Computed values

Q: What does r2SCAN+SOC give for Sc4InAl in P-6m2?
A: The formation energy is -0.44 eV/atom.

Task: estimate the vdW-DF-C09 result for fluorite-type LaH2 in Fm-3m.
Answer: V/N 14.6 Å³ per atom
Experiment gives it a volume of 15.09 Å³/atom (diffraction).

Task: estimate the PET-MAD-S 1.6 (machine-learned potential) result for V3AlC2 in P63/mmc (remark: without LO-TO splitting).
Answer: highest phonon wavenumber at q = 0 (without LO–TO splitting) 684 1/cm

Q: What does SevenNet-0 (machine-learned potential) give for Nb9Fe2Ru in C2/m (+2% biaxial strain in the (001) plane)?
A: The strain energy is 4.964 meV per atom and the half-trace of the in-plane stress tensor (compression negative) is 2.433 GPa.